{"compound": "BiIrCl6", "space_group": "C2, monoclinic", "method": "DFT-HSE06", "computed energy gap [eV]": 2.94}
{"compound": "CH3O7PrS", "space_group": "P4_3, tetragonal", "method": "r²SCAN+rVV10", "remark": "4f levels left out", "computed energy gap [eV]": 5.07}
{"compound": "Ag2CdSiSe3S", "space_group": "Cm", "method": "DFT-HSE06", "computed energy gap [eV]": 1.52}
{"compound": "Bi3MnSe6", "space_group": "P21/m", "method": "DFT-HSE06", "computed energy gap [eV]": 0.00}
{"compound": "orthorhombic gallium(III) selenide", "method": "DFT-HSE06", "computed energy gap [eV]": 1.60, "lab value": "Ga2Se3 (phase not stated): band gap = 2.0 eV"}
{"compound": "BaPd(SeO3)2", "space_group": "C2/c", "method": "GW (G0W0@r²SCAN)", "computed energy gap [eV]": 3.93, "lab value": "band gap = 2.15 eV (powder, diffuse reflectance absorption edge)"}
{"compound": "Tl3Cd2MnF9", "space_group": "P-3m1, trigonal", "method": "r²SCAN+U", "computed energy gap [eV]": 2.57}
{"compound": "strontium zinc oxide", "space_group": "Pna2_1, orthorhombic", "method": "GW (G0W0@r²SCAN)", "computed energy gap [eV]": 4.13, "lab value": "SrZnO2 (Pnma): band gap = 3.95 eV (nanostructure, optical absorption edge)"}
{"compound": "Li4GeSe4", "space_group": "Cmcm, orthorhombic", "method": "DFT-HSE06", "computed energy gap [eV]": 2.33}
{"compound": "lead sulfide", "space_group": "Cmcm, orthorhombic", "method": "DFT-HSE06", "computed energy gap [eV]": 1.61, "lab value": "PbS (phase not stated): band gap = 0.41 eV (bulk value)"}
{"compound": "Li8PuS6", "space_group": "R-3, rhombohedral", "method": "DFT-HSE06", "computed energy gap [eV]": 2.12}
{"compound": "ordered Mg1.5Cd1.5Rh", "space_group": "P-62m, hexagonal", "method": "DFT-r2SCAN", "computed energy gap [eV]": 0.00}